ilmenite NaBiO3 by RPBE => ΔH_f -1.03 eV/atom
LiSrBO3 (P21/c, #14) by LAK => ΔH_f -2.85 eV/atom
potassium molybdenum oxide (K3Mo10O30) (C2/m, #12) by MS2 => ΔH_f -2.02 eV/atom
CsIO3 (R3m, #160) by vdW-DF3-opt2 => ΔH_f -1.11 eV/atom; vs experimental value: CsIO3 (phase not stated): formation enthalpy -526.3 kJ/mol (298 K)
neodymium gallium oxide (NdGaO3) (Pnma, #62) by r2SCAN+D4 => ΔH_f -2.99 eV/atom
CsCl-type ZrRu by LAK => ΔH_f -0.77 eV/atom; vs experimental value: formation enthalpy -137 kJ/mol (calorimetry)
barium neodymium zinc oxide (BaNd2ZnO5) (I4/mcm, #140) by r2SCAN+D4 => ΔH_f -3.09 eV/atom
C15 LaRh2 (Fd-3m) by DFT-r2SCAN => ΔH_f -0.73 eV/atom
TiOBr (Pmmn, #59) by HSEsol => ΔH_f -2.46 eV/atom
AlB2-type YB2 (P6/mmm, #191) by PET-OMATPES (a learned potential that was trained on r2SCAN), at its own relaxed structure and not DFT's => ΔH_f -0.64 eV/atom
perovskite KNiF3 (Pm-3m, #221) by revPBE => ΔH_f -2.10 eV/atom
orthorhombic perovskite LaGaO3 by RPBE => ΔH_f -2.46 eV/atom
barium silver germanide (Ba4Ag3Ge20) (Pm-3n, #223) by SCAN => ΔH_f -0.32 eV/atom
scheelite-type BaMoO4 (I41/a, #88) by optB88-vdW => ΔH_f -2.82 eV/atom; vs experimental value: formation enthalpy -1550 kJ/mol, or -2.67 eV/atom (scheelite, tetragonal, powder, 298.15 K, solution calorimetry)
LaVO4 (P21/c) by vdW-DF-cx => ΔH_f -3.12 eV/atom
α-SnS by vdW-DF-cx => ΔH_f -0.52 eV/atom; vs experimental value: formation enthalpy -100 kJ/mol (298 K)
C15 ZrZn2 (Fd-3m) by revPBE+D3 => ΔH_f -0.34 eV/atom; vs experimental value: formation enthalpy -148 kJ/mol (298 K)
Tl2CdSnSe4 (I-42m) by revPBE+D3 => ΔH_f -0.45 eV/atom
Mn3Sn intermetallic (P63/mmc, #194) by PBE+D3 => ΔH_f 0.06 eV/atom
phenacite-type Li2WO4 by SCAN => ΔH_f -2.43 eV/atom; vs experimental value: formation enthalpy -1603.7 kJ/mol (hexagonal, 298 K)
AlB2-type CrB2 (P6/mmm) by HSE06+D3 => ΔH_f -0.33 eV/atom; vs experimental value: formation enthalpy -30 kcal/mol (hexagonal)
holmium cobalt oxide (HoCoO3) (Pnma, #62) by DFT-PBE => ΔH_f -2.30 eV/atom
strontium iron oxide (SrFe12O19) (P63/mmc, #194) by PBE+U => ΔH_f -1.75 eV/atom
cesium tin iodide (CsSnI3) (Pnma, #62) by r2SCAN, corrected for spin-orbit coupling (remark: it relaxed far from the starting structure) => ΔH_f -1.05 eV/atom